Calculated properties

Within r2SCAN meta-GGA, MoPt2-type Pt2V is found to have a formation energy of -0.61 eV per atom. When it is measured, the formation enthalpy is -111.6 kJ/mol (direct synthesis calorimetry at 1473 K).

Within r2SCAN meta-GGA, Be2MnP2 (#115) is found to have a formation energy of -0.39 eV per atom.

Nb4ZnIn2C2 (R3m) was studied in r2SCAN meta-GGA, where its formation energy equals -0.38 eV per atom.

In2TeSe2 (#166) was studied in r²SCAN+rVV10, where its formation energy equals -0.54 eV per atom.

Within r2SCAN meta-GGA, Zr3Sr2O8 (#12) is found to have a formation energy of -3.57 eV per atom.

Ir6RuLa12 (#148) was studied in r2SCAN meta-GGA, where its formation energy equals -0.66 eV per atom.

Sb2SiSe4 (#84) was studied in r²SCAN+rVV10, where its formation energy equals -0.28 eV per atom.

Na3Al16Ge2 (Cmmm) was studied in r²SCAN+rVV10, where its formation energy equals -0.03 eV per atom.

Ti6Ta3Au4C6 (R3m) was studied in r2SCAN meta-GGA, where its formation energy equals -0.75 eV per atom.

molybdenum monocarbide (#71) was studied in r2SCAN meta-GGA, where its formation energy equals -0.11 eV per atom. Experimentally, MoC (phase not stated) has a formation enthalpy of -2 kcal/mol (298 K).

SnNi2 (#194) was studied in DFT (PBEsol), where its formation energy equals -0.19 eV per atom.

Within r2SCAN meta-GGA, Al2CuPN4 (#121) is found to have a formation energy of -1.01 eV per atom.